ZrSiC2 in P3m1, no. 156, (0001) plane strained biaxially by +0.8% / r²SCAN / unit-cell edge length a 3.337 Å / lattice parameter c 16.78 Å / mass per unit volume 4.412 g/cm3 / average distance from each atom to its closest neighbor 1.989 Å / shortest C–neighbor distance in the first coordination shell 1.879 Å / distance from carbon to the furthest atom in its first coordination sphere 2.210 Å
ZrTiO4 (zirconium titanate) in C2/m, no. 12, (010) plane strained biaxially by +1.5% / HSE03 / calculated E_g (direct) 4.881 eV; vs experimental value: unstrained ZrTiO4 (alloy, Pbcn): band gap = 3.65 eV (diffuse reflectance at room temperature)
Bi2Se3 (bismuth triselenide), isolated sheet / rSCAN / VBM depth below vacuum 5.9 eV
Ta2O5 (tantalum(V) oxide) in Cmmm, no. 65, (100) plane strained biaxially by -2% / GGA-PBE (remark: doubtful) / electron effective mass 0.40 m₀
Ga6AsSb5 in Cm, no. 8 / PET-OMAD-S (machine-learned potential) / ΔE_f -0.1 eV/atom
FeCoPtNi in Pmmm, no. 47, (001) plane strained biaxially by -1.6% / EAM (force field) / volume 12 A^3/atom
Hg3Cd3STe5 in Pmmm / MACE-MPA-0 (machine-learned potential) / ΔE_f -0.2 eV/atom
NaCo5O3F5 in Cm, -1.5% uniaxial strain along [010] / GGA-PBE (remark: not the ground state) / distance from oxygen to the furthest atom in its first coordination sphere 2.041 Å / mean transverse strain ε_trans 0.458 %
InGaZnO4 (IGZO) in R3m, no. 160 / GGA-PBE / unit-cell edge length a 3.356 Å / lattice parameter c 26.11 Å / mass per unit volume 6.140 g/cm3 / average distance from each atom to its closest neighbor 2.009 Å; vs experimental value: InGaZnO4 (R-3m): density = 6.1 g/cm³ (single crystal, epitaxial film, X-ray reflectivity)
YGaAlN3 in P2_1, no. 4 / GGA-PBEsol / energy relative to the ordered Cc structure -0.388 meV/atom
TaSi2C3 in P3m1, no. 156, -1.5% [0001] uniaxial strain / GGA-PBEsol / mean transverse strain ε_trans 0.299 %
TaNbS5 in P1, no. 1 / r²SCAN / harmonic average of the effective mass of holes over crystal directions 1.770 m₀